Calculated properties

1. ordered NbW<sub>0.5</sub>Mo<sub>0.5</sub>Se<sub>4</sub> in #25, uniaxial strain ∥ [001]: -0.75%: PBE+D3(BJ) volume 20.3 Å³ per atom
2. InAl5P3As3 in Cm: GFN1-xTB (tight binding) volume 22.3 Å³ per atom
3. YHF<sub>2</sub> in #123: GGA-PBE volume 20.1 Å³ per atom
4. ZrS<sub>2</sub> in #137: GGA-PBEsol volume 20.0 Å³ per atom
5. CuAu-ordered AgInSe<sub>2</sub>: optB88-vdW volume 29.2 Å³ per atom [experiment: AgInSe2 (I-42d): volume 27.00 Å³/atom (diffraction)]
6. PtGe3Se3Te in P4/mmm, +1% uniaxial strain along [110]: GGA-PBEsol volume 21.0 Å³ per atom
7. TiCu in #129, (001)-plane biaxial strain: -4.5%: DFT-LDA volume 13.0 Å³ per atom [experiment: unstrained TiCu (P4/nmm): volume 14.22 Å³/atom (diffraction)]
8. NaMnF<sub>3</sub> in #221: GGA-PBE (remark: not the ground state) volume 14.7 Å³ per atom [experiment: NaMnF3 (Pnma): volume 12.76 Å³/atom (diffraction)]
9. ZrTa<sub>4</sub>C<sub>5</sub> in #166, (0001)-plane biaxial strain: -1%: SevenNet-l3i5 (machine-learned potential) volume 11.5 Å³ per atom
10. Al4TeSeS2 in P3m1, +0.5% biaxial strain in the (0001) plane: r2SCAN+D3(BJ) volume 24.8 Å³ per atom
11. LiAl<sub>3</sub> in #194: r²SCAN volume 16.0 Å³ per atom
12. PtCoSi<sub>2</sub> in #26, uniaxial strain ∥ [100]: -1.2%: GGA-PBE volume 13.4 Å³ per atom